{"formula": "HfSe3", "sg": "P21/m", "case": "+1% uniaxial strain along [100]", "xc": "DFT (LDA)", "theoretical band gap [eV]": 0.37, "experiment": "unstrained HfSe3 (ZrSe3 type, P21/m): optical gap 1.02 eV (diffuse reflectance spectroscopy)"}
{"formula": "Ag2Zn2AlGaSe6", "sg": "P1, #1", "case": "-3% [010] uniaxial strain", "xc": "DFT-HSE06", "lattice constant a [Å]": 7.129, "lattice constant b [Å]": 6.886, "lattice constant c [Å]": 7.238, "density [g/cm³]": 5.258, "mean distance to the nearest neighbour [Å]": 2.432, "shortest distance from Ag to its first shell of neighbours [Å]": 2.638}
{"formula": "Ba4PBiSe", "sg": "I4mm, #107", "xc": "DFT-PBEsol", "volume [Å³ per atom]": 41.9}
{"formula": "PrMo2Si2C", "sg": "P4/mmm, #123", "case": "-0.75% (001) biaxial strain", "xc": "DFT-r2SCAN", "volume [Å³ per atom]": 16.0, "experiment": "unstrained PrMo2Si2C (P4/mmm): volume 16.01 Å³/atom (295 K, diffraction)"}
{"formula": "TaTi4W5", "sg": "P4/mmm, #123", "xc": "DFT-PBEsol", "remark": "doubtful", "shear modulus (Hill average) [GPa]": 50.40, "Young's modulus (Hill average) [GPa]": 140.2, "Poisson's ratio (Hill average)": 0.391, "longitudinal speed of sound in a polycrystal [km/s]": 4.537, "transverse speed of sound in a polycrystal [km/s]": 1.922, "elastic Debye temperature [K]": 258.2}
{"formula": "Mn2NiMoO6", "sg": "R3, #146", "xc": "r2SCAN-L", "remark": "doubtful", "net magnetic moment [μB per atom]": 0.79}
{"formula": "AgIn4AlSe8", "sg": "P-42m", "xc": "DFT-r2SCAN", "lattice constant a [Å]": 5.840, "lattice constant c [Å]": 11.69, "density [g/cm³]": 5.108, "mean distance to the nearest neighbour [Å]": 2.516}
{"formula": "Ti2V2C3", "sg": "R3m, #160", "case": "at p = 12 GPa", "xc": "MS0", "volume [Å³ per atom]": 10.1}
{"formula": "ZrSiO4", "sg": "I41/amd", "case": "-1% biaxial strain in the (110) plane", "xc": "rigid-ion Morse (force field)", "volume [Å³ per atom]": 10.8, "experiment": "unstrained ZrSiO4 (I41/amd): volume 10.94 Å³/atom (diffraction)"}
{"formula": "TaNbVN3", "sg": "P3m1", "xc": "DFT-HSE06", "volume [Å³ per atom]": 9.9}
{"formula": "36H-SiC", "sg": "P3m1", "case": "-2.25% biaxial strain in the (0001) plane", "xc": "DFT (LDA)", "remark": "doubtful: the cell may not be fully relaxed", "theoretical band gap [eV]": 1.64, "experiment": "unstrained SiC (3C): band gap 2.3 eV (indirect; same value listed for 0 K and room temperature)"}
{"formula": "CH6F6N3As", "sg": "R-3m, #166", "xc": "HSE06+D3", "volume [Å³ per atom]": 9.7}
{"formula": "CrFe3", "sg": "P-6m2", "xc": "BLYP", "volume [Å³ per atom]": 11.0}
{"formula": "Ca4Zn2N2BiSb", "sg": "P4/mmm", "case": "P4/mmm order with 0% unlike pairs", "xc": "DFT-PBEsol", "theoretical band gap [eV]": 0.00}
{"formula": "AuVF6", "sg": "R-3, #148", "case": "+3% [0001] uniaxial strain", "xc": "DFT-HSE06", "volume [Å³ per atom]": 16.2}
{"formula": "Sr2HFBr2", "sg": "P-4m2, #115", "case": "in the Ba2HFBr2 lattice", "xc": "MS2", "remark": "doubtful", "hole mass (harmonic mean over directions) [m_e]": 1.367}